Simulation summary

r2SCAN predicts that Fe5In3Si2 (Cmcm) has a ΔHf of 0.00 eV/atom.
Experiment gives TiSn2O4 (P42/mbc) an optical gap of 1.5 eV (roughly, the onset of the photovoltage, at an unstated temperature, by surface photovoltage spectroscopy, on a powder). DD-r2SCANH with spin-orbit coupling predicts that TiSn2O4 (P42/mbc) has a calculated band gap Eg of 2.17 eV.
When InN (P63mc) is measured, the volume is 15.39 Å³/atom (diffraction). r2SCAN+rVV10 gives cubic InN (spin polarisation off) a cell volume per atom of 15.5 Å³/atom.
RPBE predicts that the (100) surface of padmaite (BiPdSe) has an Ead of H using RPBE of 0.22 eV.